Calculated properties

Task: estimate the DFT (PBEsol) result for LuY2Mg3N3O3 (C2/m) (on the lattice of Mg3LuSc2N3O3).
Answer: Debye temperature from elastic wave velocities 726.9 K

Task: estimate the DFT (PBEsol) result for TiNbMo14 (Cmmm).
Answer: calculated E_g 0.0 eV

Task: estimate the r2SCAN meta-GGA result for Cr3As (Pm-3n).
Answer: heat of formation 0.1 eV atom⁻¹

Q: What does vdW-DF2 give for In5Ni2Zr (I4/mmm)?
A: The density of states within about 0.2 eV of the Fermi energy is 0.447 states/eV per atom.

Q: What does PET-OMat-S+D3(BJ) (machine-learned potential) give for tetragonal perovskite MnKF3 (I4/mcm) (+1.5% uniaxial strain along [001]) (remark: not the ground state)?
A: The mean atomic volume is 15 Å3/atom.
When unstrained MnKF3 (Pm-3m) is measured, the volume is 14.65 Å³/atom (293 K, diffraction).

Q: What does Stillinger-Weber (force field) give for Hg6S2SeTe3 (P3m1) (remark: without LO-TO splitting)?
A: The highest Γ-point phonon frequency is 325 cm⁻¹.

Task: estimate the HSE06 hybrid DFT result for BiCr2Te6 (P-31m) (spins ferromagnetic).
Answer: calculated E_g 0.0 eV

Q: What does DFT-LDA give for Sn2GeZnSe4 (Pm) (remark: doubtful: it includes the strain energy of another functional's geometry)?
A: The heat of formation is -0.4 eV atom⁻¹.